Simulation summary

## orthorhombic RuP4 (ruthenium tetraphosphide) [#20]
SevenNet-0 (machine-learned potential) results
remark: without LO-TO splitting
highest optical phonon frequency at Γ: 363 1/cm

## RbPdH3 [P63/mmc]
MACE-MPA-0 (machine-learned potential) results
remark: without LO-TO splitting
highest optical phonon frequency at Γ: 1342 1/cm

## tetragonal scandium indium aluminum nitride (ScInAl2N4) [#115]
DFT (PBEsol) results
remark: without LO-TO splitting
highest optical phonon frequency at Γ: 734 1/cm

## monoclinic CdZn3Se2Te2 [#8], +3.6% (001) biaxial strain
Stillinger-Weber (force field) results
remark: without LO-TO splitting
highest optical phonon frequency at Γ: 294 1/cm

## ilmenite-type zinc tin trioxide [#148]
DFT (PBEsol) results
remark: without LO-TO splitting
highest optical phonon frequency at Γ: 607 1/cm

## tetragonal cobalt platinum palladium silicide (Co2PtPdSi2) [#99], ε = +2.25% along [110], all other strain components zero
DFT (PBEsol) results
remark: without LO-TO splitting
highest optical phonon frequency at Γ: 422 1/cm

## BAl4As5 [I-4]
DFT (r2SCAN) results
remark: without LO-TO splitting
highest optical phonon frequency at Γ: 554 1/cm

## triclinic CdGa2S3Se [#1]
hybrid DFT (HSE06) results
remark: without LO-TO splitting
highest optical phonon frequency at Γ: 356 1/cm

## MoPt2 [Immm], -2% uniaxial strain along [010]
DFT (r2SCAN) results
remark: without LO-TO splitting
highest optical phonon frequency at Γ: 185 1/cm

## orthorhombic ZnHg3Se2Te2 [#35]
DFT-LDA results
remark: without LO-TO splitting
highest optical phonon frequency at Γ: 227 1/cm

## trigonal Pb4SiGe3 [#156], -1.5% (10-10) biaxial strain
SevenNet-0 (machine-learned potential) results
remark: without LO-TO splitting
highest optical phonon frequency at Γ: 288 1/cm

## hexagonal PbTe (lead monotelluride) [#194], +1.2% (11-20) biaxial strain
DFT (PBEsol) results
remark: without LO-TO splitting
highest optical phonon frequency at Γ: 106 1/cm
experiment: unstrained PbTe (Fm-3m): highest zone-centre phonon = 31.69 cm⁻¹ (300 K, zone-centre TO phonon)

## monoclinic C2MgN2S2 [#14]
r²SCAN+D3(BJ) results
remark: without LO-TO splitting
highest optical phonon frequency at Γ: 2179 1/cm

## hexagonal Mn-Fe compound MnFe [#187]
DFT (PBEsol) results
remark: without LO-TO splitting
highest optical phonon frequency at Γ: 274 1/cm

## wurtzite indium monoantimonide [#186], -4.5% (0001) biaxial strain
DFT (PBEsol) results
remark: without LO-TO splitting
highest optical phonon frequency at Γ: 189 1/cm
experiment: unstrained InSb (F-43m): highest zone-centre phonon = 184.8 cm⁻¹

## TaMo4CN4 [P3m1]
DFT (PBEsol) results
remark: without LO-TO splitting
highest optical phonon frequency at Γ: 675 1/cm

## monoclinic In2SSe2 [#9]
DFT (PBEsol) results
remark: without LO-TO splitting
highest optical phonon frequency at Γ: 335 1/cm

## rhombohedral radium palladium chloride (RaPdCl6) [#166]
DFT (PBEsol) results
remark: without LO-TO splitting
highest optical phonon frequency at Γ: 318 1/cm

## orthorhombic titanium molybdenum silicide (Ti3MoSi2) [#42]
DFT (PBEsol) results
remark: without LO-TO splitting
highest optical phonon frequency at Γ: 465 1/cm

## monoclinic NiTa2O6 (nickel tantalate) [#12]
DFT (r2SCAN) results
remark: without LO-TO splitting
highest optical phonon frequency at Γ: 858 1/cm

## tetragonal zirconium niobium arsenide (ZrNbAs) [#139], +0.8% (001) biaxial strain
DFT (PBEsol) results
remark: without LO-TO splitting
highest optical phonon frequency at Γ: 276 1/cm

## cubic antiperovskite Ca3AuN, uniaxially strained by -2.4% along [001]
hybrid DFT (HSE06) results
remark: without LO-TO splitting
highest optical phonon frequency at Γ: 388 1/cm

## orthorhombic Ti2Rh4SiGe [#65]
PET-OMat-S (machine-learned potential) results
remark: without LO-TO splitting
highest optical phonon frequency at Γ: 338 1/cm

## tetragonal cesium indium sulfide (CsInS2) [#119]
DFT (r2SCAN) results
remark: without LO-TO splitting
highest optical phonon frequency at Γ: 287 1/cm

## tetragonal AgInGeSe4 [#82], uniaxially strained by +1.5% along [001]
hybrid DFT (HSE06) results
remark: without LO-TO splitting
highest optical phonon frequency at Γ: 281 1/cm

## rhombohedral Hg4Cd3Se2Te5 [#160], at the lattice parameters of Hg4Zn3Se2Te5
DFT (PBEsol) results
remark: without LO-TO splitting
highest optical phonon frequency at Γ: 200 1/cm

## monoclinic NaLiAu2Pb2Te4 [#3]
PET-OMat-S (machine-learned potential) results
remark: without LO-TO splitting
highest optical phonon frequency at Γ: 191 1/cm

## tetragonal Ag-Cu compound AgCu [#129]
DFT (r2SCAN) results
remark: without LO-TO splitting
highest optical phonon frequency at Γ: 214 1/cm

## orthorhombic Mg-Rh-Cu compound Mg3Rh2Cu [#65]
hybrid DFT (HSE06) results
remark: without LO-TO splitting
highest optical phonon frequency at Γ: 332 1/cm

## β-GaS [P63/mmc]
DFT-LDA results
remark: without LO-TO splitting
highest optical phonon frequency at Γ: 376 1/cm
experiment: highest zone-centre phonon = 360 cm⁻¹ (hexagonal layered, 300 K, Raman spectroscopy)

## tetragonal lead tin selenide (PbSnSe2) [#123]
SevenNet-l3i5 (machine-learned potential) results
remark: without LO-TO splitting
highest optical phonon frequency at Γ: 93 1/cm

## Heusler ZrPd2Al [#225], +1% (001) biaxial strain
hybrid DFT (HSE06) results
remark: without LO-TO splitting
highest optical phonon frequency at Γ: 250 1/cm